Calculated properties

According to r2SCAN+rVV10, NaCaLaN2 (P3m1) has a low-frequency dielectric constant of 38.

At the r2SCAN+rVV10 level, potassium uranate (I4/mmm) shows a low-frequency dielectric constant of 11.

According to PBEsol, LiBe2BS4 (Pmn21) has an average volume per atom of 14 Å^3/atom.

At the r²SCAN level, LiBO2 (P41212) shows an E_form of -2.5 eV atom⁻¹. In experiments on LiBO2 (monoclinic, P21/c), the formation enthalpy is -1019.2 kJ/mol, or -2.6408 eV/atom (298 K).

At the r2SCAN+rVV10 level, bismuthyl bromide (Pnma) shows an average volume per atom of 22 Å^3/atom. In experiments on BiOBr (P4/nmm), the volume is 20.64 Å³/atom (diffraction).

At the HSE06 level, KBe(CO3)F (P3) shows a calculated bandgap energy of 7.3 eV.

At the r²SCAN level, Cd6Ti6TeO20 (P1) shows a crystal density of 5.88 g/cm3, an energy above the lowest-energy combination of other phases of 53 meV/atom and an E_coh per atom of 5.20 eV atom⁻¹.

According to r²SCAN, Na2CuSbS4 (I-42m) has a crystal density of 3.54 g/cm3, an energy above the lowest-energy combination of other phases of 114 meV/atom and an E_coh per atom of 3.18 eV atom⁻¹.

According to PBE, SrZn3 (P63/mmc) has an E_form of -0.2 eV atom⁻¹.

At the r2SCAN+rVV10 level, ScAsPo (P4/nmm) shows a magnetic moment of 0.0 μB/atom.

At the r²SCAN level, LiGa2Al2 (I4/mmm) shows a width of the hyperbolic energy window of 0.00 eV, a CIELAB chroma of 1, a lightness in CIE L*a*b* colour space of 92, an a* of 0.00, a yellowness (b*) of 0.00 and a lowest plasma energy ħω_p over all polarisations of 6.36 eV.

At the r2SCAN+rVV10 level, K4HBr3 (Pm-3m) shows a crystal density of 2.47 g/cm3, an energy above the lowest-energy combination of other phases of 42 meV/atom and an E_coh per atom of 2.83 eV atom⁻¹.

According to r²SCAN, Na3BN2 (I4/mmm) has an E_form of -0.6 eV atom⁻¹.

At the optB86b-vdW level, BeHCO (P3m1) shows a magnetic moment of 0.0 μB/atom.

According to r2SCAN+rVV10, RbAg3S2 (P-3m1) has a calculated bandgap energy of 2.0 eV.

At the r²SCAN level, InGaS2 (P-1) shows an average volume per atom of 24 Å^3/atom.

According to HSE06, TiSn2O6 (Cm) has a calculated lowest direct bandgap of 3.90 eV.

According to PBE, Li3Cu3P2 (R3m) has a crystal density of 4.71 g/cm3, an energy above the lowest-energy combination of other phases of 101 meV/atom, an E_coh per atom of 3.15 eV atom⁻¹ and a total density of states (TDOS) at EF of 0.02 per eV per atom.

At the r²SCAN level, Rb4Au7Sn2 (R-3m) shows a phonon-limited resistivity at 300 K along the most conductive direction (r2SCAN) of 61.28 uOhm cm.

At the PBEsol level, Ca3TeO6 (R3) shows an average volume per atom of 13 Å^3/atom.

According to PBEsol, Co2Os3Ir4C (P-3m1) has a crystal density of 19.68 g/cm3 and a total density of states (TDOS) at EF of 0.81 per eV per atom.

At the r2SCAN, from the optical spectrum level, CsRbAu (Cmcm) shows a Drude plasma energy ħω_p of 2.26 eV.

At the r2SCAN+rVV10 level, Rb3Ba4O (P4/mmm) shows an average volume per atom of 61 Å^3/atom.

At the linear response in PBEsol level, Li7B2 (P-3m1) shows a λ of 0.40.

At the r²SCAN level, antiferroelectric potassium cyanide shows a magnetic moment of 0.0 μB/atom.

At the r²SCAN level, Mg3Pd2AgH3 (Pmmm) shows an average volume per atom of 12 Å^3/atom.

At the HSE06 level, Ca6Ti5GeO18 (P21/c) shows a calculated bandgap energy of 4.1 eV.

At the rev-vdW-DF2 level, ordered Ga0.75Al0.25Se (P3m1) shows an average volume per atom of 25 Å^3/atom.

According to PBEsol, with the gap widened to HSE06's, RbTlS2 (I4/mcm) (carriers: electrons) has an ε∞ (scissor-corrected to the HSE06 gap) of 5.1 and a static dielectric constant with the band gap corrected to the HSE06 value of 9.6.

At the r²SCAN level, ErRu2P2 (I4/mmm) shows a crystal density of 9.37 g/cm3, an energy above the lowest-energy combination of other phases of -22 meV/atom and a total density of states (TDOS) at EF of 0.35 per eV per atom.

According to PBE, Re2Ga3Ge (P4mm) has a calculated bandgap energy of 0.0 eV.

At the r²SCAN level, cerium tantalum nitride (R3c) shows a crystal density of 9.38 g/cm3 and an E_coh per atom of 6.78 eV atom⁻¹.